Simulation summary

DFT (PBEsol) run on B1 YAs finished: mean atomic volume = 23.9 A^3/atom; vs lab value: volume = 24.21 Å³/atom (diffraction)
MACE-MPA-0 (machine-learned potential) run on CoSb2 [Pa-3, cubic] finished: mean atomic volume = 20.2 A^3/atom
DFT (PBEsol) run on KNaAgI3 [Pmm2, orthorhombic] finished: mean atomic volume = 38.0 A^3/atom
DFT (PBE) run on B2 AuZn [Pm-3m] finished: mean atomic volume = 16.2 A^3/atom; vs lab value: volume = 15.48 Å³/atom (diffraction)